PtRhSbTe₃ in P2₁ | r²SCAN+rVV10 | bulk modulus 108 GPa
Se₈ThY₆ in Cmmm | r²SCAN | bulk modulus 72 GPa
MgMnMo₂O₈ in C2/m | r²SCAN+U | bulk modulus 61 GPa
magnesium wolframate in P1̄ | r²SCAN | bulk modulus 60 GPa; vs experiment: MgWO4 (wolframite, P2/c): bulk modulus 160 GPa (powder, high-pressure x-ray diffraction)
GeHfIr in Pnma | r²SCAN | bulk modulus 211 GPa
Ba₂Cl₂CsH₅Na₂ in I4/mmm | r²SCAN | bulk modulus 25 GPa
InPtSc₂ in Fm3̄m | r²SCAN | bulk modulus 109 GPa
AlBe₃N₄OP in P2₁ | r²SCAN+rVV10 | bulk modulus 225 GPa
MnO₈Sn₃ in P2/c | r²SCAN+rVV10 | bulk modulus 213 GPa
Na₃O₃Sb in I4̄3m | r²SCAN | bulk modulus 46 GPa
AgCuNa₂PdPt in Cm | r²SCAN | bulk modulus 84 GPa
GdO₁₆RbSn₁₂Sr₂ in P3 | r²SCAN | bulk modulus 32 GPa
HfO₄Th in P2/c | r²SCAN+rVV10 | bulk modulus 176 GPa
ZrTa4H2S in P4/nmm | r²SCAN | bulk modulus 73 GPa
Ag3AsSe4 in Pmn21 | r²SCAN | bulk modulus 35 GPa
bismuth zirconate in Fd3̄m | r²SCAN | bulk modulus 166 GPa
As₂S₃Sc₄ in P3̄m1 | r²SCAN+rVV10 | bulk modulus 49 GPa
ZnAlPS in Pna21 | r²SCAN | bulk modulus 78 GPa
AlVO4 in Cmcm | r²SCAN+rVV10 | bulk modulus 124 GPa
Ba₂GaNbO₆ in P6₃/mmc | r²SCAN | bulk modulus 152 GPa
BaO₂Pt in Pnma | r²SCAN | bulk modulus 66 GPa
HfLi₂Te₃ in C2/m | r²SCAN+rVV10 | bulk modulus 35 GPa
Ca₅Lu₂O₈ in Immm | r²SCAN | bulk modulus 114 GPa
OsPrSi in P4/nmm | r²SCAN | bulk modulus 78 GPa